First-principles data

- PtAgF6 (space group R-3): mBEEF density of electronic states g(E) within roughly 0.2 eV on either side of the Fermi level 1.020 states/eV per atom
- ordered Hf₀.₂₅Ti₀.₂₅Zr₀.₅TaGe (space group P4mm), -1% [100] uniaxial strain: r2SCAN meta-GGA density of electronic states g(E) within roughly 0.4 eV on either side of the Fermi level 0.486 states/eV per atom, total energy per atom referenced to zero strain 0.346 meV atom⁻¹, σ_uniaxial (tensile > 0) -0.691 GPa
- Ca₂CoPtN (space group P4/mmm): HSE06 hybrid DFT theoretical band gap 0.00 eV
- spinel NiCo₂S₄: r2SCAN meta-GGA a-axis lattice constant 9.294 angstrom, theoretical density 5.044 g/cm3, avg. NN distance rNN 2.181 angstrom, minimum distance from Ni to its nearest neighbors 2.156 angstrom, distance from nickel to the furthest atom in its first coordination sphere 2.156 angstrom [measured: a = 9.392 Å (spinel)]
- Mo2Co (space group I4/mcm), -0.75% uniaxial strain along [110]: DFT (PBEsol) volume 13.6 Å³ per atom
- Au₂ZnSiS₄ (space group I4̄): WC theoretical band gap 0.74 eV
- Cs₂TlAlCl₆ (space group Fm3̄m), at the lattice parameters of Cs₂TlRhCl₆: DFT (PBEsol) bulk modulus K 29 GPa
- ordered PbS₀.₂₅Se₀.₇₅ (space group R3̄m): HSE06 hybrid DFT theoretical lowest direct bandgap 0.818 eV
- Tl₂LiTiCl₆ (space group P3̄m1): TASK maximum spin magnetic moment on a single atom 0.931 μB
- Cr₅Rh (space group P4/mmm): SevenNet-0 (machine-learned potential) bulk modulus K 222 GPa
- Hg₃AsI₃ (space group Pm): PET-OMAD-S (machine-learned potential) isotropic shear modulus μ (Hill approximation) 5.79 GPa, E_VRH 15.31 GPa, Hill-averaged Poisson ratio 0.321, longitudinal sound speed in the polycrystalline material 1.802 km s⁻¹, transverse wave speed cT in a polycrystalline solid 0.925 km s⁻¹, θD from the mean sound velocity 92.52 K
- Mg₂AgAlSe₄ (space group I4̄2m): MACE-MPA-0+D3(BJ) (machine-learned potential) formation energy from the elements -0.92 eV atom⁻¹
- Ti₂WCu₆ (space group P6/mmm): DFT (PBEsol) formation energy from the elements -0.01 eV atom⁻¹
- C₁₀H₁₈Br₂N₄S₂Sn (space group P1̄): PET-OMat-S+D3(BJ) (machine-learned potential) volume 11.5 Å³ per atom [measured: volume = 11.75 Å³/atom (293 K, diffraction)]
- Li2MgSiS4 (space group I-4): r2SCAN meta-GGA volume 20.2 Å³ per atom
- tetragonal CaTiO₃, -1.5% [110] uniaxial strain: SOGGA11 total energy per atom referenced to zero strain 2.497 meV atom⁻¹, σ_uniaxial (tensile > 0) -3.958 GPa
- V (space group Im3̄m), +2% equibiaxial strain in (111): MEAM (force field) total energy per atom referenced to zero strain 6.657 meV atom⁻¹, avg. in-plane stress (+ = tension) 3.769 GPa
- RbZnInCl₆ (space group P312), at the lattice parameters of CsZnInCl₆: SevenNet-0 (machine-learned potential) isotropic shear modulus μ (Hill approximation) 5.42 GPa, E_VRH 14.41 GPa, elastic tensor component C11 29.53 GPa, elastic tensor component C12 14.36 GPa, elastic tensor component C13 7.94 GPa, elastic tensor component C33 16.35 GPa
- RbIBr2 (space group R-3m): HSE06 hybrid DFT volume 55.7 Å³ per atom
- BaSbS₂F (space group P2₁/c): r2SCAN+D3(BJ)-ATM volume 25.6 Å³ per atom
- C4H12Cl2PtS2 (space group P21/c), at 0.5 GPa: rVV10 electron effective mass 1.20 m_0
- Li₂HgGeS₃Se (space group Cc): r2SCAN meta-GGA configurational energy (Cm ordering taken as zero) 9.014 meV atom⁻¹
- KTlRuF₆ (space group F4̄3m): WC total magnetic moment per atom 0.22 μ_B/atom
- PtAl₄Ge (space group P4/mmm): DFT (PBEsol) formation energy from the elements -0.46 eV atom⁻¹